Within HSE, TiSn₃S₈ (#166) (uniaxially strained by +1% along [11̄00]) is found to have a computed minimum direct energy gap of 1.429 eV.
Within HSE06@PBE, MgCdIn₄Se₈ (#216) is found to have a computed minimum direct energy gap of 1.299 eV.
Within GFN1-xTB (tight binding), ordered MoS₁.₅Se₀.₅ (#11) (remark: doubtful: it relaxed to a cell whose proportions differ from the given one's by over 8%) is found to have a computed minimum direct energy gap of 1.290 eV.
Within TASK, In₂Ga₂AlN₅ (#20) is found to have a computed minimum direct energy gap of 1.509 eV.
PbCdI₄ (#156) ((0001) in-plane biaxial strain of +3.6%) was studied in HSEsol (remark: doubtful: the step to a band edge, which was taken from another method's bands, may not hold here), where its computed minimum direct energy gap equals 2.814 eV.
Within PBE0@PBE, SiZrO4 (I-4m2) (-2.4% biaxial strain in the (001) plane) is found to have a computed minimum direct energy gap of 5.820 eV.
Within GGA-PBEsol, anatase TiO₂ is found to have a computed minimum direct energy gap of 2.414 eV. When it is measured, the smallest direct gap is 3.5 eV (anatase).
Y3Sc2InN6 (P2/m) (+0.75% uniaxial strain along [100]) was studied in GGA-PBEsol, where its computed minimum direct energy gap equals 0.511 eV.
Within LDA, BN (#42) is found to have a computed minimum direct energy gap of 4.350 eV. As measured, BN (hexagonal (h-BN), P63/mmc) has a smallest direct gap of 6.4 eV (film, 300 K, photocurrent spectroscopy).
YGaN2 (R-3m) was studied in HSE06@PBE, where its computed minimum direct energy gap equals 3.069 eV.
Within HSE06@PBE, Cd2GeZnO4 (Amm2) (at 6 GPa) is found to have a computed minimum direct energy gap of 3.617 eV.
Within LAK, a sheet of WTe2 is found to have a computed minimum direct energy gap of 1.387 eV.
Na2MgF4 (I4/mmm) was studied in GGA-PBEsol, where its computed minimum direct energy gap equals 6.010 eV.
InGaO₃ (#167) was studied in vdW-DF, where its computed minimum direct energy gap equals 1.294 eV. As measured, InGaO3 (β-Ga2O3 type, C2/m) has a band gap of 3.3 eV (approximate).
Within GW (G₀W₀@PBE), 3R-MoS₂ ((0001) in-plane biaxial strain of +1.5%) is found to have a computed minimum direct energy gap of 2.107 eV.
NaLiZrMoO₆ (#146) was studied in mBJ, where its computed minimum direct energy gap equals 3.093 eV.
Within PBE+D3(BJ), SiSSe (#156) is found to have a computed minimum direct energy gap of 1.445 eV.
Within WC, K2CaH2Cl2 (P4/mmm) is found to have a computed minimum direct energy gap of 3.373 eV.
ordered Hf₀.₅Zr₀.₅O₂ (#65) ((001) in-plane biaxial strain of -3%) was studied in GLLB-SC, where its computed minimum direct energy gap equals 7.083 eV.
Within HSE, MgCdZnO₃ (#156) is found to have a computed minimum direct energy gap of 1.298 eV.
Within HSE06@PBE, Al3GaN4 (P3m1) (at 3 GPa) is found to have a computed minimum direct energy gap of 4.587 eV. In experiments on Al0.75Ga0.25N (alloy, wurtzite, P63mc), the band gap is 5.25 eV (film, 300 K, deep-UV photoluminescence).
Within HSE, cubic SrTiO₃ ((111) in-plane biaxial strain of -4.5%) is found to have a computed minimum direct energy gap of 3.449 eV. Experimentally, unstrained SrTiO3 (cubic perovskite, Pm-3m) has a smallest direct gap of 3.75 eV.
Within LDA, a free-standing 2D crystal of ordered W₀.₅Mo₀.₅Te₂ is found to have a computed minimum direct energy gap of 1.042 eV.
AlN (#194) (relaxed from the NiAs structure type) was studied in PBE0@PBE, where its computed minimum direct energy gap equals 7.230 eV. As measured, AlN (F-43m) has a smallest direct gap of 5.93 eV (film, spectroscopic ellipsometry).